At the DFT (LDA) level, YMg3Pt4Sb4 [P-43m] shows a volume of 20.8 Å³ per atom. At the PET-OMat-S (machine-learned potential) level, Si$_4$As$_7$N [#146] shows a volume of 17.6 Å³ per atom. According to DFT-r2SCAN, IrB [I41md] has a volume of 10.6 Å³ per atom. According to r2SCAN+rVV10+SOC, Ga$_4$Al$_2$PSb$_5$ [#156] has a volume of 27.3 Å³ per atom. According to rMS-RPBEl, ZnIn$_2$GeO$_6$ [#146] has a volume of 11.7 Å³ per atom. According to r2SCAN+SOC, TaRu$_3$Al$_2$ [#123] has a volume of 14.2 Å³ per atom. At the HISS+SOC level, Pt$_2$CuAs [#225] shows a volume of 14.5 Å³ per atom. According to EAM (force field), Zr$_2$TiAu [#123] has a volume of 20.9 Å³ per atom. At the r2SCAN+SOC level, Y$_4$Rh$_4$PbSi$_3$ [#107] shows a volume of 19.9 Å³ per atom. According to DFT-HSE06, Nb$_4$B$_2$SnS [#187] has a volume of 15.1 Å³ per atom. According to HSE12s, La$_2$Rh$_2$Ag [#10] (+1.2% biaxial strain in the (001) plane) has a volume of 24.2 Å³ per atom. Experimentally, LiIO3 (P63) has a volume of 13.44 Å³/atom (diffraction). According to PET-OMAD-S+D3(BJ) (machine-learned potential), LiIO3 [P63] has a volume of 12.0 Å³ per atom. When AgIn2 (I4/mcm) is measured, the volume is 22.17 Å³/atom (diffraction). According to HSE12, φ-AgIn$_2$ has a volume of 22.6 Å³ per atom. At the DFT-PBEsol level, NaAgF$_2$ [#194] shows a volume of 13.2 Å³ per atom. At the DFT-PBEsol level, IrRu$_3$ [#194] shows a volume of 13.5 Å³ per atom. At the HSE06+D3(BJ) level, Nb$_3$Sn$_2$S$_5$Se$_5$ [#156] shows a volume of 20.5 Å³ per atom. According to DFT (LDA), MgLaZn$_2$Cd [#119] has a volume of 21.2 Å³ per atom. According to optB86b-vdW, Ti5C2N3 [P-6m2] has a volume of 10.1 Å³ per atom. At the r2SCAN+SOC level, Mo$_3$As [#223] shows a volume of 15.0 Å³ per atom. According to DFT-PBEsol, MgLi$_2$SiTe$_4$ [#121] (+1% uniaxial strain along [100]) has a volume of 29.6 Å³ per atom. According to DFT-r2SCAN, La$_3$P$_2$Te [#71] has a volume of 29.9 Å³ per atom. According to DFT-r2SCAN, Pd$_3$MgCu$_2$ [#164] has a volume of 14.2 Å³ per atom. According to DFT-r2SCAN, Al$_4$AsSe$_3$ [#139] has a volume of 19.5 Å³ per atom. At the DFT (LDA) level, CaInN [#129] shows a volume of 17.2 Å³ per atom.